## Ba2ZrTiO6 [Fm-3m], neutral Ba vacancy, 40-atom cell
DFT (PBE) results
maximum site-projected spin moment: 0.000 μB

## Ni$_2$SbPS$_6$ [P31m, no. 157], free-standing 2D crystal, 1-layer slab
rev-vdW-DF2 results
maximum site-projected spin moment: 0.583 μB

## Li$_2$CoTiO$_4$ [C2/m, no. 12], (010) surface, film thickness 5.9 Å
DFT (PBE) results
remark: doubtful
maximum site-projected spin moment: 2.415 μB

## ZrTi$_3$O$_8$ [Pm, no. 6], titanium-site vanadium (site 1 of 3), 1 in every 6 substituted
DFT (PBEsol) results
remark: doubtful
maximum site-projected spin moment: 0.860 μB

## KNaVF$_6$ [F$\bar{4}$3m, no. 216]
MS2 results
maximum site-projected spin moment: 0.991 μB

## LaCeO$_3$ [P3m1, no. 156]
DFT (PBEsol) results
maximum site-projected spin moment: 0.840 μB

## ScGaAl6N8 [C2/m], neutral Al vacancy (site 2 of 3), 48-atom cell
DFT (PBEsol) results
maximum site-projected spin moment: 0.143 μB

## LaYTa$_2$O$_8$ [P2, no. 3], W$_{\mathrm{Ta}}$ (site 1 of 2), 1 in every 4 substituted
DFT (PBE) results
remark: doubtful
maximum site-projected spin moment: 0.335 μB

## MgCoO$_2$ [Pmn2$_1$, no. 31], (100) surface, film thickness 6.6 Å
PBE0 results
remark: not the ground state
maximum site-projected spin moment: 2.475 μB

## Ge$_2$SbAlTe$_5$ [P3m1, no. 156], Te$_{\mathrm{Al}}^{×}$, periodic cell with 36 atoms
hybrid DFT (HSE06) results
maximum site-projected spin moment: 0.180 μB

## V$_3$Al [Pm$\bar{3}$n, no. 223], Zn$_{\mathrm{Al}}$, 1 in every 8 substituted
TPSS results
maximum site-projected spin moment: 0.195 μB

## NiPtF$_6$ [R$\bar{3}$, no. 148]
WC results
maximum site-projected spin moment: 1.578 μB

## NbTiO4 [P4/mmm]
DFT (PBE) results
maximum site-projected spin moment: 0.389 μB

## V$_2$O$_2$ClBr [Pmm2, no. 25]
LDA+U results
maximum site-projected spin moment: 1.862 μB

## Ta$_2$O$_5$ [Cmmm, no. 65], Zr$_{\mathrm{Ta}}$, doped with 25% zirconium
LAK results
maximum site-projected spin moment: 0.217 μB

## TiVO$_4$ [I$\bar{4}$m2, no. 119], (100) surface, film thickness 7.5 Å
HSE03 results
maximum site-projected spin moment: 0.777 μB

## HfTiV$_2$O$_8$ [Cm, no. 8]
DFT (PBEsol) results
maximum site-projected spin moment: 0.652 μB

## WVO$_4$ [Cmmm, no. 65]
hybrid DFT (HSE06) results
remark: not the ground state
maximum site-projected spin moment: 1.444 μB

## MnBi$_2$Te$_4$ [R$\bar{3}$m, no. 166]
DFT (LDA) results
maximum site-projected spin moment: 4.588 μB
observed: ordered moment 4.04 μB (for Mn, 10 K, neutron powder diffraction)

## H4MnO2Cl2 [C2/m]
DFT (LDA) results
remark: not the ground state
maximum site-projected spin moment: 4.797 μB

## Co$_3$Al$_2$GeO$_8$ [Imm2, no. 44]
DFT (LDA) results
maximum site-projected spin moment: 2.301 μB

## VNbO$_4$ [I4$_1$md, no. 109]
PBE+U results
maximum site-projected spin moment: 1.790 μB

## Bi$_2$Sb$_2$SeTe$_5$, V$_{\mathrm{Te}}^{×}$ (site 3 of 5) in a sheet, periodic cell with 20 atoms
DFT (PBE) results
maximum site-projected spin moment: 0.000 μB

## TiCrCl6 [C2]
DFT (LDA) results
maximum site-projected spin moment: 2.855 μB

## EuTe [Fm-3m], (001) surface, 9.6 Å film
DFT (PBEsol) results
maximum site-projected spin moment: 6.631 μB

## FeCoSi2 [P21], (100) surface, 4.4 Å film
DFT (PBE) results
maximum site-projected spin moment: 1.826 μB

## Na4Cl3Br [Immm], neutral Cl vacancy (site 1 of 2), under -0.75% of biaxial strain in the (100) plane, 32-atom cell
DFT (PBE) results
maximum site-projected spin moment: 0.015 μB

## AgP$_2$BiS$_6$, Pb$_{\mathrm{P}}$ (site 1 of 2) in a sheet, 1 in every 6 substituted
DFT (r2SCAN) results
maximum site-projected spin moment: 0.072 μB

## CdMnCl$_4$ [C2/m, no. 12]
DFT (r2SCAN) results
maximum site-projected spin moment: 4.432 μB

## SnSiO$_4$ [P$\bar{4}$2$_1$m, no. 113], N$_{\mathrm{O}}$ (4-fold site), doped with 12.5% nitrogen
DFT (PBEsol) results
remark: doubtful
maximum site-projected spin moment: 0.472 μB

## CsCrAsPTe$_7$ [P1, no. 1]
DFT (LDA) results
maximum site-projected spin moment: 2.812 μB

## CdCl2-type NiCl$_2$
PBE+D3(BJ) results
maximum site-projected spin moment: 1.472 μB
observed: ordered moment 2.11 μB (for Ni)